PBEsol run on Ag2CuAlSe4 [I-4] finished: DOS within ~0.4 eV of EF = 0.595 states/eV per atom
r2SCAN+rVV10 run on Sr2FeO3(010) surface [Immm], d_slab = 7.6 Å finished: total magnetic moment per atom = 0.67 μ_B/atom
HSE06 run on GdPd2Si2 [Fmmm] finished: computed band gap = 0.00 eV
r2SCAN+D3(BJ)-ATM run on Cu2GeS3 [Imm2], Bi_Ge defect, site fraction 1/5 finished: DOS within ~0.4 eV of EF = 0.298 states/eV per atom
HSE06 run on Hf2Al(100) surface [I4/mcm], d_slab = 16.9 Å finished: WF = 3.21 eV
rVV10 run on GaS [R-3m], Cr substituting for S, 7.14% Cr finished: total magnetic moment per cell = 4 μ_B, maximum spin magnetic moment on a single atom = 3.702 μ_B
rev-vdW-DF2 run on cubic Y2O3 [Ia-3], Sn substituting for Y (site 1 of 2), 1 in 16 (remark: doubtful: it includes the strain energy of another functional's geometry) finished: energy of substitution = 6.53 eV
PBEsol run on Co3NiCu3(010) surface [Imm2], d_slab = 5.2 Å finished: surface energy σ = 2.42 J/m2
r2SCAN run on CuO [P4_2/mmc] finished: volume per atom = 10.7 Å³/atom; vs measured: CuO (C2/c): volume = 10.11 Å³/atom (diffraction)
HSE06 run on Mg3Zn3S4Se2 [P3m1], Sb_Zn defect (site 2 of 3), site fraction 1/12 finished: computed largest spacing between adjacent energy levels near the Fermi level = 1.042 eV, computed energy gap between occupied and unoccupied states = 1.042 eV, total magnetic moment per cell = 1 μ_B, maximum spin magnetic moment on a single atom = 0.489 μ_B
r2SCAN run on Zr2Co2Al(100) surface [P4/mbm], d_slab = 10.3 Å finished: WF = 3.51 eV
r2SCAN run on Ba2PdZn3Ga4 [P-4m2], neutral Ba vacancy, 30-atom cell finished: DOS within ~0.4 eV of EF = 0.421 states/eV per atom
r2SCAN run on Ni2Co3Cu3Al8 [Amm2] finished: formation energy = -0.46 eV atom⁻¹
rev-vdW-DF2 run on MgLaPd2Ge2, (10-10) film, about 8 Å thick (on the ordered crystal's own axes), with Pt for the outermost Pd (remark: doubtful) finished: WF = 3.72 eV
HSE06 run on TaNb3W2C3 [P3m1], W_Nb^0 defect (site 3 of 3), 36-atom supercell finished: DOS within ~0.4 eV of EF = 0.313 states/eV per atom
r2SCAN+rVV10 run on Pb2Sn2SeTe3 [C2/m], (010) surface, 8.9 Å film (remark: doubtful: it includes the strain energy of another functional's geometry) finished: surface energy σ = 0.37 J/m2
HSE06 run on RaSr2F6 [I4/mmm] finished: computed smallest valence-to-conduction band gap at the same k-point = 8.245 eV
HISS run on NiCu3(110) surface [P4/mmm], d_slab = 3.5 Å finished: computed band gap = 0.00 eV; vs measured: bulk Cu0.75Ni0.25 (alloy, Fm-3m): band gap = 0 eV (metallic, no gap)
r2SCAN run on Cs2PdHgCl6(100) surface [I4/mmm], d_slab = 14.8 Å finished: ionisation energy = 6.22 eV
r2SCAN run on Mg2Cu3Ge [P6_3/mmc], Ni_Cu defect, site fraction 1/18 finished: energy of substitution = -0.30 eV
HSE06 run on PtSi, (101)-oriented film, thickness ~8 Å, Pd replacing the outermost Pt atoms finished: WF = 4.57 eV
r2SCAN run on Nb4AlC2 [Cmcm], Cd_Al defect, site fraction 1/4 finished: lattice parameter a = 3.298 Å, b-axis length = 10.68 Å, unit cell dimension c = 11.31 Å, average of the 6 shortest interatomic distances from the doping site = 2.739 Å, volume change per atom = 1.357 %
PBEsol run on Sr2Ga3(100) surface [Fdd2], d_slab = 10.4 Å finished: WF = 2.46 eV
PBEsol run on MgZn3Se3Te(11-20) surface [R3m], d_slab = 8.2 Å finished: E_vac − E_CBM = 3.66 eV